DFT results

* NaLiNb2O6 (#146): MACE-MPA-0 (machine-learned potential) volume 12.6 Å³ per atom
* SnGeSi2O8 (#1): MACE-MPA-0+D3(BJ) (machine-learned potential) volume 16.4 Å³ per atom
* ScAl4InN6 (#12): DFT (PBEsol) volume 9.6 Å³ per atom
* GaAs (gallium monoarsenide): Tersoff (force field) volume 22.6 Å³ per atom [observed: volume 22.59 Å³/atom (diffraction)]
* RuPdGeSi (#4): PET-MAD-S 1.6 (machine-learned potential) volume 13.9 Å³ per atom
* InN (indium mononitride) (#216): DFT (PBE) volume 16.1 Å³ per atom [observed: InN (P63mc): volume 15.39 Å³/atom (diffraction)]
* hexagonal Ag2O (P-3m1): DFT (PBE) volume 14.7 Å³ per atom [observed: Ag2O (Pn-3m): volume 17.98 Å³/atom (diffraction)]
* Fe2GaN (#4): PET-OMat-S (machine-learned potential) volume 11.0 Å³ per atom